Calculated properties

compound & space group & system & theory & remark & highest phonon wavenumber at q = 0 (without LO–TO splitting) [1/cm] & measured \\
\hline
WSnO4 & P213 & - & CHGNet 0.3.0 (machine-learned potential) & without LO-TO splitting & 865 & highest zone-centre phonon 955.8 cm⁻¹ (Raman and infrared spectroscopy) \\
double perovskite strontium aluminum niobate & - & - & r2SCAN meta-GGA & without LO-TO splitting & 849 & - \\
LiMgN$_{3}$O$_{6}$ & No. 160 & - & DFT (PBEsol) & without LO-TO splitting & 1411 & - \\
MoSi2-type Ti2Pd & I4/mmm & - & HSE03 & without LO-TO splitting & 327 & - \\
Ru$_{5}$Si$_{4}$Ti & No. 123 & - & DFT (PBEsol) & without LO-TO splitting & 464 & - \\
NaCu2VSe4 & P-42m & on the lattice of AgCu2VSe4 & r2SCAN meta-GGA & without LO-TO splitting & 365 & - \\
Co$_{3}$CuN & No. 221 & - & DFT (PBEsol) & without LO-TO splitting & 625 & - \\
BaSnZnSb2 & Cmc21 & at 2 GPa & PET-OMAD-S (machine-learned potential) & without LO-TO splitting & 158 & - \\
NbRuSi & No. 187 & lattice fixed to that of NbRuGe & HSE06 hybrid DFT & without LO-TO splitting & 328 & - \\
CoIrRuW & No. 47 & - & SevenNet-0 (machine-learned potential) & without LO-TO splitting & 175 & - \\
Ti2FeSn3 & Cmmm & - & DFT (PBEsol) & not the ground state; without LO-TO splitting & 296 & - \\
AsBSi$_{2}$ & No. 122 & ε$_{biax}$ = -0.5% in the (100) plane & DFT (PBEsol) & without LO-TO splitting & 749 & - \\
AsBa$_{2}$ & No. 225 & - & DFT (PBEsol) & without LO-TO splitting & 127 & - \\
PCl3 & P63 & - & r2SCAN+D3(BJ) & without LO-TO splitting & 499 & - \\
Al$_{5}$Nb$_{3}$ & No. 47 & - & MACE-MPA-0 (machine-learned potential) & without LO-TO splitting & 362 & - \\
AsAu$_{2}$Ga$_{2}$P$_{2}$Sb & No. 3 & - & r2SCAN meta-GGA & without LO-TO splitting & 374 & - \\
CuAu-ordered CuInS2 & P-4m2 & +2% biaxial strain in the (100) plane & MACE-MPA-0 (machine-learned potential) & without LO-TO splitting & 275 & unstrained CuInS2 (I-42d): highest zone-centre phonon 328 cm⁻¹ (infrared spectroscopy) \\
Cl$_{4}$CsH$_{2}$K & No. 97 & - & SevenNet-0+D3(BJ) (machine-learned potential) & without LO-TO splitting & 809 & - \\
Si$_{4}$Ti$_{3}$Zr & No. 8 & +1% uniaxial deformation along [100] & r2SCAN meta-GGA & without LO-TO splitting & 467 & - \\
Br$_{2}$Cs$_{3}$I & No. 164 & - & DFT (PBEsol) & without LO-TO splitting & 90 & - \\
AgLu$_{2}$Pd & No. 123 & lattice fixed to that of Y$_{2}$PdAg & HSE06 hybrid DFT & without LO-TO splitting & 111 & - \\
CsHO & No. 36 & ε$_{biax}$ = +3% in the (001) plane & r2SCAN+D3(BJ) & without LO-TO splitting & 3622 & - \\
AlInNa$_{2}$Se$_{4}$ & No. 82 & lattice fixed to that of Ag$_{2}$InAlSe$_{4}$ & r2SCAN meta-GGA & without LO-TO splitting & 376 & - \\
β-tungsten diphosphide & - & ε$_{biax}$ = -1% in the (001) plane & r2SCAN meta-GGA & without LO-TO splitting & 551 & unstrained WP2 (Cmc21): highest zone-centre phonon 550 cm⁻¹ (single crystal, Raman scattering) \\
ZrTa5Pt2 & P-4m2 & - & MACE-MPA-0 (machine-learned potential) & without LO-TO splitting & 166 & - \\
C54 titanium digermanide & - & ε$_{biax}$ = +1% in the (001) plane & HSE03 & without LO-TO splitting & 317 & - \\
Ge3Si2C & P3m1 & +1% biaxial strain in the (10-10) plane & DFT-LDA & without LO-TO splitting & 748 & - \\
AsAuBa$_{2}$ & No. 225 & - & DFT (PBEsol) & without LO-TO splitting & 106 & - \\
rocksalt tin monotelluride & - & +3% uniaxial deformation along [110] & PET-MAD-S 1.6 (machine-learned potential) & without LO-TO splitting & 25 & unstrained SnTe (rock salt, Fm-3m): zone-centre TO phonon 3.2 meV (4 K) \\
MgNaO$_{2}$Rb & No. 15 & +3% biaxial strain parallel to (001), zero out-of-plane strain & r2SCAN+D3(BJ) & without LO-TO splitting & 543 & - \\
monoclinic silver(I) carbonate & - & 5 GPa & MACE-MPA-0 (machine-learned potential) & without LO-TO splitting & 1459 & - \\
4H-SiC & P63mc & - & HSE06 hybrid DFT & without LO-TO splitting & 943 & SiC (3-layer polytype, F-43m): highest zone-centre phonon 795 cm⁻¹ (Raman) \\